Calculated properties

SCAN+rVV10 gives Hf2TaSe4Te2 in C2/m a calculated bandgap of 0.00 eV.
HSE predicts that the (101) surface of Ti4Ru5Ge in P4/mmm (6.0 Å film) has a N(E) within ~0.2 eV of EF of 0.315 states/eV per atom.
HSE predicts that BaSr2Ag6 in P6/mmm (remark: doubtful: it includes the strain energy of another functional's geometry) has an E_form of -0.25 eV/atom.
HSE predicts that a neutral Mg vacancy in MgCdZn2O4 in P2/m (32-atom cell) (remark: doubtful: the run may have ended in a false, metastable or unconverged electronic or spin state) has a calculated widest gap in the density of states around EF of 2.369 eV and a calculated HOMO-LUMO energy gap ΔEHL of 0.000 eV.
r²SCAN predicts that a neutral barium vacancy in Sn4Au3Ba2Ge in P-4m2, tetragonal (30-atom cell) has a mean outward displacement of first-shell atoms from the defect site of -0.025 Å and a maximum atomic displacement in the host lattice of 0.105 Å.
HSE gives the (010) surface of Ba2BiSbO6 in C2/m (12.0 Å film) a mean nearest-neighbour (NN) spacing of 2.136 Å, a separation of the film's two opposite outermost atomic planes of 11.12 Å and a shortest interatomic distance of 1.899 Å.
OFR2 predicts that a neutral oxygen vacancy (4-fold site) in TcSrO3 in Imma, orthorhombic (30-atom cell) has a N(E) within ~0.4 eV of EF of 0.553 states/eV per atom.
GGA-PBEsol gives the neutral gold self-interstitial in In2Zn2Au4Ca3 in P-3m1, trigonal (33-atom cell) a N(E) within ~0.4 eV of EF of 0.439 states/eV per atom.
r²SCAN predicts that Al4GaInP2Sb4 in Cm, monoclinic has an average electron effective mass of 0.20 m0.
PET-OMat-S (machine-learned potential) predicts that a neutral Ag-on-Pt antisite in PtAgCu3 in I4mm (25-atom cell, from the pure elements) has a formation enthalpy of 0.28 eV.
GGA-PBEsol predicts that Zn4Hg3Te7 in P1, triclinic has a calculated HOMO-LUMO energy gap ΔEHL of 0.183 eV.
r²SCAN predicts that a neutral zirconium-on-hafnium antisite defect in ZrHf2Al4C6 in R-3m, rhombohedral (52-atom cell) (remark: doubtful) has a N(E) within ~0.4 eV of EF of 0.120 states/eV per atom.
MACE-MPA-0 (machine-learned potential) predicts that La2Co3Ir3Rh4 in Imm2 has a max. Γ phonon freq. (computed cell) of 215.9 cm^-1 and an E_mix (ref. LaIr3Rh2 and LaCo3Rh2, both P6/mmm) of -13.07 meV/atom.
GGA-PBEsol gives a neutral chromium-on-niobium antisite defect in CrMoNb2N4 in C2/m, monoclinic (32-atom cell, from the pure elements) a formation enthalpy of 1.47 eV.
rVV10 gives a sheet of SiTe2 in P21/c (1 layer) a cleavage energy Ecl of 0.35 J/m².
GGA-PBEsol predicts that the (100) surface of BaAl2S4 in P4/nbm (11.5 Å film) has a surface energy of 0.26 J/m².
MVS predicts that the (010) surface plane of Ta2Mn2O7 in C2/m, monoclinic (8.9 Å film) (remark: not the ground state) has a maximum spin magnetic moment on a single atom of 4.564 Bohr magnetons.
HSE gives YLa5Sb6 in C2/m, monoclinic (remark: doubtful: it includes the strain energy of another functional's geometry) an E_form of -1.49 eV/atom.
HISS predicts that the (110) surface plane of In4Au5Ni in C2/m, monoclinic (11.8 Å film) (remark: doubtful: it includes the strain energy of another functional's geometry) has a surface energy of 0.78 J/m².
r²SCAN gives a neutral copper vacancy (site 3 of 3) in Cu2Ag in C2/m, monoclinic (36-atom cell) a mean outward displacement of first-shell atoms from the defect site of -0.158 Å and a maximum atomic displacement in the host lattice of 0.179 Å.
GGA-PBEsol gives Co substituting for Hg in stannite Cu2HgGeS4 in I-42m (1 in 4) a calculated HOMO-LUMO energy gap ΔEHL of 0.000 eV.
PET-OMat-S (machine-learned potential) gives a germanium substitutional on arsenic (site 2 of 2) in a sheet of arsenic trioxide (As2O3) (1 in 8) a substitution energy E_sub of 0.53 eV.
DFT-LDA predicts that the (001) surface plane of BiPtS in P213, cubic (6.3 Å film) has an ionization energy of 4.83 eV.
r²SCAN predicts that a platinum substitutional on cobalt (next to 9 Co and 3 Mo) in Co5Mo in P-62m, hexagonal (1 in 30) (remark: doubtful) has a N(E) within ~0.4 eV of EF of 0.998 states/eV per atom, a spin polarization P close to the Fermi level of -35.01 % and a maximum spin magnetic moment on a single atom of 1.656 Bohr magnetons.
r²SCAN predicts that Cl substituting for O (site 3 of 4) in Na2Ca2C3O9 in Amm2 (5.56% Cl) has a net spin magnetization integrated over the cell of 1 Bohr magnetons and a maximum spin magnetic moment on a single atom of 0.218 Bohr magnetons.
r2SCAN+SOC gives the (10-10) surface of Hf2Zr3N4 in P-3m1 (5.6 Å film) a vacuum work function of 3.70 eV.
HISS+SOC gives hexagonal Ge2Bi2Te5 a calculated HOMO-LUMO energy gap ΔEHL of 0.072 eV.
SCAN+rVV10 gives the (100) surface plane of Na2FrAsS4 in I-42m, tetragonal (3.6 Å film) (remark: doubtful: it includes the strain energy of another functional's geometry) a surface energy of 0.35 J/m².
WC gives the (110) surface plane of Ni3PtFe3Mn in P4mm, tetragonal (9.2 Å film) a N(E) within ~0.2 eV of EF of 0.790 states/eV per atom, a spin polarization P close to the Fermi level of -55.52 % and a maximum spin magnetic moment on a single atom of 4.162 Bohr magnetons.
rMS-RPBEl predicts that GdO2 in C2/m, monoclinic has a maximum spin magnetic moment on a single atom of 6.808 Bohr magnetons.
r²SCAN gives half-Heusler NiScSb a calculated bandgap of 0.34 eV. Experiment gives NiScSb (F-43m) a band gap of 0.38 eV (Arrhenius fit of resistivity).
r2SCAN+rVV10 predicts that a nanosheet of chromium(III) oxychloride (CrOCl) in Pmmn, orthorhombic (1 layer) has an E_form of -2.01 eV/atom.